Simulation summary

Q: What does MEAM (force field) give for PdNi intermetallic [R-3m] (-1% (0001) biaxial strain)?
A: The atomic volume is 13.0 Å³/atom.

Task: estimate the PBEsol+D3(BJ) result for the indium gallium selenide InGaSe2 [R3m].
Answer: atomic volume 25.0 Å³/atom

Task: estimate the DFT (PBE) result for the titanium mercury oxide Ti2HgO2 [P4mm].
Answer: atomic volume 18.0 Å³/atom

Q: What does PBE+D3 give for SnCuO2 [P4mm]?
A: The atomic volume is 15.9 Å³/atom.

Task: estimate the DFT (r2SCAN) result for WAl intermetallic [P4/mmm].
Answer: atomic volume 15.3 Å³/atom

Task: estimate the MS2 result for the osmium silicide Os3Si [Fm-3m].
Answer: atomic volume 13.6 Å³/atom

Q: What does rev-vdW-DF2 give for W4SeTe7 [P3m1] (-2% uniaxial strain along [1-100])?
A: The atomic volume is 24.5 Å³/atom.

Task: estimate the MACE-MPA-0 (machine-learned potential) result for TaMoC2 [P4/mmm].
Answer: atomic volume 10.9 Å³/atom

Q: What does DFT (r2SCAN) give for Au3Sn intermetallic [Fm-3m]?
A: The atomic volume is 19.3 Å³/atom.

Q: What does PET-MAD-S 1.6 (machine-learned potential) give for ZrTiSiGe [Pmmm] (+3% uniaxial strain along [001])?
A: The atomic volume is 17.3 Å³/atom.

Task: estimate the DFT (PBE) result for the lanthanum yttrium lutetium oxide LaYLu2O6 [Pm].
Answer: atomic volume 14.2 Å³/atom

Task: estimate the DFT (PBEsol) result for V2SiN [P4/mmm] (remark: not the ground state).
Answer: atomic volume 11.4 Å³/atom

Task: estimate the DFT (PBEsol) result for PbGe7 [P3m1].
Answer: atomic volume 24.8 Å³/atom

Task: estimate the DFT (PBEsol) result for 2H-copper aluminum dioxide.
Answer: atomic volume 9.9 Å³/atom
When it is measured, the volume is 9.99 Å³/atom (diffraction).

Q: What does MACE-MPA-0 (machine-learned potential) give for WMo6C7 [P-6m2] (at 4 GPa)?
A: The atomic volume is 10.2 Å³/atom.

Task: estimate the DFT (PBEsol) result for L10 FePt [P4/mmm] (remark: not the ground state).
Answer: atomic volume 13.3 Å³/atom
Experiment gives it a volume of 13.80 Å³/atom (diffraction).

Task: estimate the PET-OMat-S (machine-learned potential) result for ferroelectric caesium dihydrogen phosphate (-1.6% (001) biaxial strain).
Answer: atomic volume 15.3 Å³/atom
Measurements on unstrained CsH2PO4 (P21) find a volume of 14.64 Å³/atom (diffraction).

Task: estimate the GFN1-xTB (tight binding) result for ZrMoS4 [P-6m2] (-2.4% biaxial strain in the (0001) plane) (remark: doubtful: it relaxed to a cell whose proportions differ from the given one's by over 8%).
Answer: atomic volume 18.7 Å³/atom

Task: estimate the rev-vdW-DF2 result for MoReTe4 [R3m].
Answer: atomic volume 25.7 Å³/atom

Q: What does DFT (PBE) give for magnesium germanium nitride (MgGeN2) [P21/c]?
A: The atomic volume is 13.0 Å³/atom.

Q: What does DFT (PBE) give for In2O [Pn-3m]?
A: The atomic volume is 22.7 Å³/atom.

Task: estimate the DFT (LDA) result for rock salt argentous fluoride [Fm-3m].
Answer: atomic volume 13.9 Å³/atom
Experimentally, AgF (Fm-3m) has a volume of 14.89 Å³/atom (diffraction).

Q: What does DFT (LDA) give for the titanium tantalum telluride TiTaTe4 [P-3m1] (uniaxial strain ε = -4.5% along [11-20])?
A: The atomic volume is 24.5 Å³/atom.

Q: What does DFT (PBEsol) give for MnCoNi2 intermetallic [Pmmm]?
A: The atomic volume is 10.7 Å³/atom.